Computed values

1. Al2As2GaP (Imm2), (010) surface plane, d_slab = 18.0 Å: AM05 electron affinity 4.11 eV
2. LiCa4GaAs4 (Cm), (010) surface, 4.2 Å film: PBE+D3(BJ) electron affinity 3.44 eV
3. In5P2Sb3 (Imm2), (100) surface, 6.6 Å film: HSE03 electron affinity 4.36 eV
4. scheelite-type CaMoO4, (001) surface plane, d_slab = 5.8 Å: GGA-PBEsol electron affinity 3.88 eV
5. CdI2-type I2Mg (P-3m1), freestanding sheet, thickness 1 layer: r2SCAN+D3(BJ) electron affinity 2.43 eV
6. PbTe (Fm-3m), (110) surface, 18.1 Å film: DFT-LDA electron affinity 4.31 eV; vs experiment: PbTe (Fm-3m): electron affinity 4.6 eV (photoemission)
7. ordered InP0.2As0.8 (I-4m2), (100) surface plane, d_slab = 4.3 Å: r²SCAN electron affinity 3.51 eV
8. ordered AlP0.5As0.5 (Cm), (010) surface plane, d_slab = 4.0 Å: GGA-PBEsol electron affinity 3.81 eV
9. monoclinic AlNbO4, (100) surface plane, d_slab = 11.6 Å: HSE06@PBE electron affinity 3.56 eV
10. MgZnSSe (R3m), (11-20) surface, 10.0 Å film: GGA-PBEsol electron affinity 3.60 eV
11. BiKMg (P4/nmm), (100) surface plane, d_slab = 7.3 Å: GGA-PBEsol electron affinity 3.25 eV
12. zincblende CdTe (F-43m), (110) surface plane, d_slab = 14.0 Å: r2SCAN+D4 electron affinity 3.85 eV; vs experiment: CdTe (cubic, F-43m): electron affinity 4.28 eV
13. rutile HfO2, (100) surface plane, d_slab = 12.1 Å: GGA-PBE electron affinity 3.69 eV; vs experiment: HfO2 (phase not stated): electron affinity 2.7 eV
14. GeHfO4 (Cmmm), (100) surface plane, d_slab = 6.6 Å: HSE06@PBE electron affinity 6.23 eV
15. ilmenite-type GeMgO3, (10-11) surface plane, d_slab = 8.2 Å: GGA-PBE electron affinity 3.99 eV
16. CaBiS2F (P4/nmm), sheet, 2 layers: PBE+D3(BJ) (remark: doubtful: the k-points may have missed a band edge, or a crossing of bands) electron affinity 4.38 eV
17. ordered In0.5Ga0.5Se (R3m), freestanding sheet, 2 layers thick: PBE+D3(BJ) (remark: doubtful) electron affinity 4.36 eV
18. Bi3SbSeTe5 (Cm), (010) surface plane, d_slab = 8.6 Å: PBEsol+D3 electron affinity 4.31 eV
19. SrTe, (110)-oriented film, with a thickness of about 9 Å: r²SCAN electron affinity 2.34 eV
20. CdI2-type NiO2, freestanding sheet, 2 layers thick: PBE+D3(BJ) electron affinity 7.01 eV
21. SeZn (P4/nmm), freestanding sheet, 4 layers thick: HSE06@PBE electron affinity 3.63 eV; vs experiment: SeZn (F-43m): electron affinity 4.09 eV (300 K)
22. ordered Cd0.5Zn0.5Se (R3m), (11-20) surface plane, d_slab = 4.2 Å: HSE06@PBE electron affinity 3.51 eV
23. Al2AsSb (P3m1), (11-20) surface, 8.4 Å film: HSE06@PBE electron affinity 3.58 eV
24. Hf2Se6Zr (C2/m), freestanding sheet, 2 layers thick: PBE0@PBE electron affinity 4.40 eV
25. ordered Cd0.5Hg0.5Te (P3m1), (11-20) surface plane, d_slab = 9.2 Å: LAK electron affinity 3.92 eV
26. CsRbPtCl6 (F-43m), (110) surface, 3.7 Å film: GGA-PBEsol electron affinity 4.26 eV
27. Bi2Sb4Se3Te6 (C2/m), freestanding sheet, 2 layers thick: DFT-LDA electron affinity 4.50 eV
28. Ga6TeSe5, sheet: GGA-PBE (remark: doubtful) electron affinity 3.75 eV
29. ordered Ga0.5Al0.5N (P3m1), (11-20) surface plane, d_slab = 4.8 Å: DFT-LDA electron affinity 4.26 eV
30. O3Sb2 (Pccn), (001) surface plane, d_slab = 8.1 Å: PBEsol+D3(BJ) electron affinity 3.60 eV
31. Ag3Br2I (I4/mmm), (110) surface plane, d_slab = 11.6 Å: GGA-PBEsol electron affinity 4.35 eV
32. Al2O3 (R3m), (11-20) surface, 9.1 Å film: DFT-LDA electron affinity 3.55 eV; vs experiment: Al2O3 (phase not stated): electron affinity 1.92 eV